First-principles data

With PBEsol, we obtain for a sheet of Ge2SSe (+1% biaxial strain in its plane) a mean nearest-neighbour (NN) spacing of 2.440 Å, a thickness between the outermost atoms of 2.484 Å, a minimum first-shell coordination distance d$_{min}$ of Ge of 2.368 Å and a d$_{max}$ from Ge to its first coordination shell of 2.648 Å.
Calculations on Al$_2$C$_3$Zr$_5$ (space group R$\bar{3}$m) with PBEsol yield a V/N of 16.2 Å^3/atom.
Calculations on Ni$_6$Pd (space group Immm) with revPBE yield a magnetization M of 0.62 μB per atom.
Calculations on MoNbS$_2$Se$_2$ (space group P3m1) (-1.2% equibiaxial strain in (0001)) with PBE+D3(BJ) yield a V/N of 18.8 Å^3/atom.
Calculations on AlGa$_2$InSe$_6$ (space group R3) (uniaxial strain ∥ [0001]: -2%) with PBEsol yield a V/N of 21.8 Å^3/atom.
With rev-vdW-DF2, we obtain for hexagonal BN (initially P63/mmc) a crystal density of 2.291 g/cm3, a mean nearest-neighbour (NN) spacing of 1.450 Å, an a of 2.512 Å, a lattice parameter c of 6.585 Å and a minimum nearest-neighbour distance for B of 1.450 Å. Experiment gives BN (P63/mmc) a density of 2.27 g/cm³ (h-BN) and a = 2.504, c = 6.66 Å.
With r2SCAN+SOC, we obtain for rhombohedral Sb (space group R$\bar{3}$m) (remark: doubtful) a DOS near E$_F$ (about ±0.2 eV) of 0.065 states/eV per atom.
With r2SCAN, we obtain for Ge$_2$HfO$_8$Si (space group Pmmm) an electron effective mass m* of 0.38 m0.
With HSE06@PBE, we obtain for defect stannite In$_2$Se$_4$Zn a calculated E$_{gap}$ of 1.58 eV. Experiment gives In2Se4Zn (I-42m) a band gap of 1.82 eV (film, 293 K, optical absorption).
With Stillinger-Weber (force field), we obtain for Cd$_3$HgS$_4$ (space group P$\bar{4}$3m) a Hill-averaged shear modulus G$_H$ of 36.84 GPa, a polycrystalline Young's modulus (Hill) of 92.44 GPa, an elastic stiffness coefficient c$_{11}$ of 103.2 GPa, an elastic stiffness coefficient c$_{12}$ of 42.67 GPa, an elastic stiffness coefficient c$_{44}$ of 42.00 GPa and a Poisson's ratio (Voigt–Reuss–Hill average) of 0.255.
With HSE06@PBE, we obtain for Nb$_2$O$_6$Sn (space group R3) a calculated smallest direct gap of 3.692 eV.
Calculations on delafossite CuInO$_2$ (uniaxial strain ∥ [0001]: -2%) with r2SCAN yield a V/N of 13.7 Å^3/atom. In the lab, unstrained CuInO2 (R-3m) shows a volume of 13.60 Å³/atom (diffraction).